Within r2SCAN+D4, ordered ScBr<sub>1.5</sub>Cl<sub>1.5</sub> (P31m) is found to have a net spin moment of 0.00 Bohr magnetons per atom.
the rock-salt thorium(IV) carbide (100) surface was studied in r2SCAN+rVV10, where its specific surface energy equals 1.10 J/m2.
NbO2(ClO2) (Cc) was studied in r2SCAN+rVV10, where its ε<sub>s</sub> equals 59.6.
Within HSE06, CdCl2-type cadmium dibromide (R-3m) is found to have a calculated smallest direct gap of 4.21 eV. In the lab, CdBr2 (R-3m) shows an optical gap of 4.96 eV (lowest exciton absorption band).
Within r2SCAN, for the best-conducting or the mean polarisation, CdKSn<sub>3</sub> (I4mm) (remark: above a zero of ε1 at 2.05 eV that is too damped to count) is found to have a lowest plasmon energy for the most conductive or the average polarisation of 10.87 eV.
Within r2SCAN+rVV10, AsNaS<sub>2</sub> (C2/c) is found to have a mean atomic volume of 21.9 Å^3/atom. When AsNaS2 (P21/c) is measured, the volume is 23.13 Å³/atom (diffraction).
Cl<sub>3</sub>CuLi<sub>4</sub> (Pm-3m) was studied in r2SCAN+rVV10, where its net spin moment equals 0.00 Bohr magnetons per atom.
Within r2SCAN+rVV10, magnesium diazide (P-3m1) is found to have an E<sub>f</sub> of 0.04 eV atom⁻¹.
Within r2SCAN+rVV10, Ni<sub>2</sub>S<sub>3</sub>Tl (R-3m) (gap: HSE06, wavelength: 589, thickness: 500) is found to have a calculated Kane energy at the minimum direct band gap of 0.33 eV.
Within HSE06, Br<sub>4</sub>PtTl<sub>2</sub> (Cmmm) is found to have a calculated band gap E<sub>g</sub> of 2.26 eV.
strontium metagermanate (Pm-3m) was studied in HSE06, where its net spin moment equals 0.00 Bohr magnetons per atom.
ClInS (R3m) was studied in HSE06, where its calculated smallest direct gap equals 3.40 eV.
potassium metaantimonate (Pm-3m) was studied in r2SCAN+rVV10, where its volumetric mass density equals 5.60 g/cm3, its cohesive energy equals 4.19 eV atom⁻¹ and its electronic density of states at the Fermi level N(E<sub>F</sub>) equals 0.033 per eV per atom.
triclinic dimagnesium diborate was studied in r2SCAN, where its net spin moment equals 0.00 Bohr magnetons per atom.
FSbSe<sub>2</sub>Sr (P2<sub>1</sub>/c) was studied in HSE06, where its calculated smallest direct gap equals 1.27 eV.
Within r2SCAN, As<sub>3</sub>BaHg<sub>3</sub>Na<sub>2</sub> (P-62m) is found to have an E<sub>f</sub> of -0.44 eV atom⁻¹.
Within PBEsol, RbAsH2 (Pc) is found to have an E<sub>f</sub> of -0.22 eV atom⁻¹.
Al<sub>2</sub>CaLaSi<sub>2</sub> (P-6m2) was studied in isotropic Eliashberg theory in PBEsol, where its isotropic Eliashberg T<sub>c</sub> equals 4.3 K.
Within r2SCAN, BaBeGeO<sub>4</sub> (Cm) is found to have a net spin moment of 0.00 Bohr magnetons per atom.
Within r2SCAN, Li<sub>2</sub>S<sub>3</sub>Si (Cmc2<sub>1</sub>) is found to have a net spin moment of 0.00 Bohr magnetons per atom.
Within PBEsol, harmonic, LiSi<sub>8</sub> (P-6m2) is found to have a lowest Γ-point optical phonon frequency (PBEsol, negative if imaginary) of 92 cm^-1, an ω<sub>max</sub>(Γ) (PBEsol, no NAC) of 479 cm^-1, a PBEsol-calculated frequency of the lowest-lying cell-doubling phonon (negative for an unstable mode) of 21 cm^-1, a PBEsol frequency of the most unstable phonon mode (negative, or 0 if no mode is unstable) of 0 cm^-1, a maximum phonon frequency (PBEsol) of 479 cm^-1 and a centroid of the PBEsol phonon density of states of 298 cm^-1.
Bi<sub>6</sub>BrNi (Cm) was studied in r2SCAN, where its E<sub>f</sub> equals -0.10 eV atom⁻¹.
CuSiTh (P6<sub>3</sub>/mmc) was studied in r2SCAN+rVV10, where its hyperbolic window width ΔE equals 0.00 eV, its CIE 1976 a,b chroma equals 4, its color coordinate L* equals 75, its a* (+ red, − green) equals 4, its b* (yellowness/blueness) equals 1 and its plasma energy (minimum over polarisation directions) equals 3.25 eV.
Within r2SCAN, of the electrons alone, at long wavelengths, AlAsO3 (Pnma) is found to have an index of refraction (n) of 2.150 and a birefringence Δn of 0.143.